Calculated properties

| Crystal | Space group | Case | Functional | Remark | Result | experiment |
|---|---|---|---|---|---|---|
| zinc aluminate spinel | - | - | LDA | the highest polar mode's | TO phonon frequency at Γ 662 cm⁻¹ | - |
| rubidium tetrachlorocuprate | Cmce, no. 64 | - | r2SCAN+D4 | - | bulk elastic modulus 19 GPa | - |
| LiI | Fm-3m | - | r2SCAN+D4 | - | elastic stiffness c33 38.2 GPa; elastic stiffness c44 16.2 GPa; elastic stiffness c66 16.2 GPa | C44 = 13.5 GPa (rock salt, single crystal) |
| Tm2CdS4 | Fd-3m | - | vdW-DF2 | - | cell volume per atom 26 A^3/atom | - |
| cubic silicon nitride | - | - | SCAN | - | longitudinal elastic wave velocity 13.0 km/s; shear sound velocity 8.24 km/s; Debye temperature 1324 K | longitudinal speed of sound = 12.55 km/s (cubic spinel (gamma), ceramic, Brillouin scattering), transverse speed of sound = 7.84 km/s (cubic spinel (gamma), ceramic, Brillouin scattering); Si3N4 (phase not stated): Debye temperature = 1150 K |
| InNaTe2 | I4/mcm, no. 140 | at the r2SCAN+rVV10 geometry | G0W0@HSE06 | - | calculated smallest direct gap 2.00 eV | - |
| Be3Al2Si6O18 | P6/mcc | - | PBE+D3 | of the electrons alone, at long wavelengths | refractive index 1.59; birefringence 0.00359 | refractive index = 1.598 (beryl, at 589 nm, single tabulated index), size of the birefringence = 0.006 (beryl, at 589 nm, uniaxial negative) |
| MnAl2O4 spinel | Fd-3m | - | optB86b-vdW | - | cell volume per atom 10 A^3/atom | - |
| strontium copper oxychloride | I4/mmm, no. 139 | - | r2SCAN+D4 | in its own antiferromagnetic order | magnetic moment per atom 0.0 μB per atom | - |
| manganese phosphorus triselenide | R-3, no. 148 | - | r2SCAN+D4 | - | formation enthalpy -0.5 eV atom⁻¹ | - |
| B11 TiAg | P4/nmm | - | optB88-vdW | - | lattice parameter along the a axis 2.909 Å; lattice constant c 8.160 Å | a = 4.11 Å (tP4) |
| RhGa3 | P42/mnm | - | LAK | - | lattice parameter along the a axis 6.555 Å; lattice constant c 6.789 Å | a = 6.481, c = 6.527 Å (powder XRD) |
| hexagonal lutetium manganite | P6_3cm, no. 185 | - | HSEsol | - | calculated smallest direct gap 2.66 eV | LuMnO3 (P63cm): smallest direct gap = 1.5 eV (film, direct Tauc plot) |
| ThCr2Si2-type As2BaPd2 | - | - | vdW-DF3-opt2 | - | cell volume per atom 21 A^3/atom | - |
| bismuth telluroiodide | P3m1, no. 156 | - | HSE06+D3 | without LO-TO splitting | highest Γ-point phonon frequency 162 cm⁻¹ | highest zone-centre phonon = 150 cm⁻¹ (trigonal layered ambient-pressure phase, single crystal, polarised Raman spectroscopy) |
| holmium diboride | P6/mmm, no. 191 | - | rVV10 | - | formation enthalpy -0.5 eV atom⁻¹ | - |